compound; space group; system; functional; remark; result; measured
Mo2N3Nb; P-3m1; -; PET-MAD-S 1.6 (machine-learned potential); -; "elastic stiffness constant C11 332.3 GPa; elastic stiffness constant C12 236.0 GPa; elastic stiffness constant C13 259.1 GPa; elastic stiffness constant C33 291.5 GPa; elastic stiffness constant C44 124.8 GPa"; -
HfWN2; P-6m2; +2.4% uniaxial strain along [0001], other dimensions held; DFT (PBEsol); -; "near-Fermi-level density of states (DOS, window half-width ≈ 0.2 eV) 0.133 states/eV per atom; strain energy Es 11.12 meV atom⁻¹; longitudinal stress in uniaxial tension (+) or compression (−) 14.22 GPa; average Fermi velocity 2.793 10⁵ m/s"; -
ordered MnSe0.5Te0.5; C222; -; DFT (PBEsol); -; "a-axis length 5.795 Å; unit cell dimension b 5.971 Å; lattice constant c 5.927 Å; density 5.125 g/cm^3; avg. NN distance rNN 2.513 Å"; -
AlTi; P-6m2; at 4 GPa; DFT (PBE); -; "near-Fermi-level density of states (DOS, window half-width ≈ 0.2 eV) 1.198 states/eV per atom; average Fermi velocity 3.019 10⁵ m/s"; -
Ba2Co2F2OS2; I4/mmm; -; DFT (PBE); doubtful: it includes the strain energy of another functional's geometry; enthalpy of formation -1.88 eV atom⁻¹; -
cubic Laves phase Co2Ti; -; -; SevenNet-0 (machine-learned potential); -; volume 12.3 Å³ per atom; volume = 12.55 Å³/atom (diffraction)
MoN2Nb; P-3m1; -3% uniaxial strain along [0001], other dimensions held; PET-OMAD-S (machine-learned potential); -; "strain energy Es 21.89 meV atom⁻¹; longitudinal stress in uniaxial tension (+) or compression (−) -23.40 GPa"; -
O9Pb3Ti2Zr; Pmm2; -; DFT (PBEsol); -; "a-axis length 3.963 Å; unit cell dimension b 11.79 Å; lattice constant c 4.272 Å; density 7.926 g/cm^3; avg. NN distance rNN 2.021 Å; minimum distance from Pb to its nearest neighbors 2.481 Å"; -
Sb2Te2Se; -; sheet; r2SCAN+D4; -; electron affinity 4.01 eV; -
Bi2CoIn2Ni; R3m; +1.5% uniaxial strain along [0001]; DFT (PBEsol); -; volume 21.1 Å³ per atom; -
Se; P3121; +1% biaxial strain in the (0001) plane; PET-MAD-S 1.6+D3(BJ) (machine-learned potential); doubtful: it relaxed to a cell whose proportions differ from the given one's by over 8%; "strain energy Es 0.283 meV atom⁻¹; half-trace of the in-plane stress tensor (compression negative) 0.157 GPa"; -
Mg2Cd2Se3Te; P3m1; +2.4% biaxial strain in the (0001) plane; SevenNet-0+D3(BJ) (machine-learned potential); -; "strain energy Es 7.115 meV atom⁻¹; half-trace of the in-plane stress tensor (compression negative) 1.590 GPa"; -